As measured, WSe2 (P63/mmc) has a refractive index of 4.5 and a size of the birefringence of 1.34 (layered, uniaxial, at 1550 nm, optically negative, spectroscopic ellipsometry).
Task: estimate the DFT-HSE06 result for 2H-WSe2.
Answer: electronic permittivity 11.4, refractive index 3.37, birefringence 1.275, reflectance below the gap 0.294 and electronic polarisability 11.5 Å³ per formula unit

Task: estimate the r2SCAN+rVV10 result for Ba4PdP2 (space group I-42d).
Answer: rms displacement along one axis at 298 K (Ba) 0.121 Å, rms displacement along one axis at 298 K (Pd) 0.150 Å and rms displacement along one axis at 298 K (P) 0.116 Å

Q: What does DFT-r2SCAN give for Cu2Al3 (space group P-3m1) (remark: without LO-TO splitting)?
A: The highest zone-center phonon frequency is 360 cm-1.

Task: estimate the r2SCAN and r2SCAN+rVV10 result for Cu2InAlTe4 (space group I-4).
Answer: static dielectric constant 11.7